Simulation summary

[GGA-PBEsol] hexagonal HfSc3 [P-6m2, #187]: enthalpy of formation = 0.01 eV per atom
[GGA-PBE] Hf5TiN6 [P4/mmm]: mean density of states in a window of roughly ±0.4 eV centred on EF = 0.333 states/eV per atom
[PBE+D3(BJ)] Cs2AuBiBr6 [P4/mmm], at 4 GPa (remark: doubtful): mean density of states in a window of roughly ±0.2 eV centred on EF = 0.150 states/eV per atom
[GGA-PBE] tetragonal BaSrZr2O6 [P4/mmm, #123], +1.5% biaxial strain in the (001) plane: calculated Eg^dir = 3.426 eV
[PET-OMAD-S (machine-learned potential)] In8P7As [Cm]: θD^el = 259.3 K
[TPSS] orthorhombic Ni2AgCuAl2 [Amm2, #38]: mean density of states in a window of roughly ±0.2 eV centred on EF = 0.376 states/eV per atom
[r²SCAN] monoclinic Ti3VO8 [Cm, #8], -3% biaxial strain in the (001) plane, other dimensions held: net spin moment = 0.08 μB/atom
[LDA] orthorhombic CaSiO3 [Pnma, #62]: mean atomic volume = 8.9 Å³/atom; vs observed: CaSiO3 (P-1): volume = 12.18 Å³/atom (diffraction)
[MACE-MPA-0 (machine-learned potential)] rhombohedral InFeNiO4 [R3m, #160]: bulk modulus K = 139 GPa
[GGA-PBEsol] cubic TiN [Fm-3m, #225], on the lattice of ZrN: mean nearest-neighbour distance = 2.276 angstrom, mean bond length between the Ti site and its 6 nearest neighbours = 2.276 angstrom
[GGA-PBE] monoclinic Cd8SSe7 [Pm, #6], +3% shear strain between [100] and [010]: me* = 0.08 m₀
[AM05] Ca2ZrRuO6 [P4/mmm] (remark: not the ground state; doubtful): maximum local spin moment = 0.001 Bohr magnetons
[revPBE] MnO [P42/mmc] (remark: not the ground state; doubtful): mean density of states in a window of roughly ±0.2 eV centred on EF = 0.509 states/eV per atom, spin polarisation near the Fermi level = 20.64 %
[PET-MAD-S 1.6 (machine-learned potential)] vacancy-ordered double perovskite K2SnBr6 [Fm-3m, #225], -1% biaxial strain in the (110) plane: mean atomic volume = 32.6 Å³/atom
[RPBE] trigonal ReSeTe [P-3m1, #164] (remark: doubtful: it includes the strain energy of another functional's geometry): enthalpy of formation = 0.17 eV per atom
[Tersoff (force field)] monoclinic Ge3Si [C2/m, #12], +1.6% biaxial strain in the (100) plane (remark: without LO-TO splitting): ω_max(Γ) = 464 1/cm
[PET-MAD-S 1.6+D3(BJ) (machine-learned potential)] rhombohedral GaAlAsSb [R3m, #160], +2% biaxial strain in the (0001) plane, other dimensions held: strain-induced change in total energy = 9.201 meV/atom, mean in-plane stress σ∥ (positive = tensile) = 2.773 GPa
[GGA-PBEsol] rhombohedral Al2PSb [R3m, #160], -1.5% biaxial strain in the (10-10) plane: unit-cell parameter c = 19.94 angstrom, density ρ = 3.553 g cm⁻³, mean nearest-neighbour distance = 2.431 angstrom, shortest Sb–X distance (X in the first shell) = 2.575 angstrom, distance from antimony to the furthest atom in its first coordination sphere = 2.630 angstrom, strain perpendicular to the (10-10) plane = 1.073 %
[r²SCAN] WRu3 [Pm-3m]: mean density of states in a window of roughly ±0.2 eV centred on EF = 0.861 states/eV per atom, ⟨vF⟩ = 5.079 10⁵ m/s, G_VRH = 175.4 GPa, E_Hill = 446.3 GPa, C11 = 476.0 GPa, C12 = 251.7 GPa
[optB88-vdW] trigonal ZrSn4S8Se2 [P3m1, #156]: me* = 0.58 m₀
[GGA-PBE] YFe5 [P6/mmm], -2% biaxial strain in the (0001) plane: mean density of states in a window of roughly ±0.2 eV centred on EF = 0.800 states/eV per atom, spin polarisation near the Fermi level = 14.28 %, maximum local spin moment = 1.966 Bohr magnetons
[PET-OMAD-S (machine-learned potential)] orthorhombic KBC7 [Amm2, #38]: lowest ω_opt(Γ) (< 0 if imaginary) = 62.56 1/cm
[PET-MAD-S 1.6 (machine-learned potential)] InAlN2 [R3m]: enthalpy of formation = -0.76 eV per atom
[PBEsol+D3] orthorhombic SiSe2 [Ibam, #72], +1.5% biaxial strain in the (001) plane, other dimensions held (remark: doubtful: it relaxed to a cell whose proportions differ from the given one's by over 8%): lowest ω_opt(Γ) (< 0 if imaginary) = 56.72 1/cm
[LDA] tetragonal Hf2ZrTiO8 [P-4m2, #115], +1.6% biaxial strain in the (001) plane: calculated Eg^dir = 2.362 eV
[MACE-MPA-0 (machine-learned potential)] rhombohedral Fe2Co2PdPtMnNi [R3m, #160]: mean atomic volume = 12.9 Å³/atom
[PBE+D3(BJ)] tetragonal BiOCl: lowest ω_opt(Γ) (< 0 if imaginary) = 68.20 1/cm
[HSE06@PBE] monoclinic In3AlP2As2 [Cm, #8], +2% biaxial strain in the (001) plane: calculated energy gap = 1.08 eV
[GFN1-xTB (tight binding)] hexagonal InGa2N3 [P6_3mc, #186], -1% biaxial strain in the (0001) plane: strain-induced change in total energy = 1.621 meV/atom, mean in-plane stress σ∥ (positive = tensile) = -1.849 GPa
[r²SCAN] hexagonal AlN [P6_3/mmc, #194], started as NiAs type: bulk modulus K = 262 GPa; vs observed: AlN (wurtzite, P63mc): bulk modulus = 210 GPa (derived from measured elastic constants)
[GGA-PBE] BaSrMn2O6 [P-6m2], spins alternating (0001) planes: maximum local spin moment = 2.480 Bohr magnetons, E − EFM (FM-initialized reference) = -232.8 meV per Mn atom
[r²SCAN] cubic SbRb3 [Fm-3m, #225]: mean atomic volume = 43.3 Å³/atom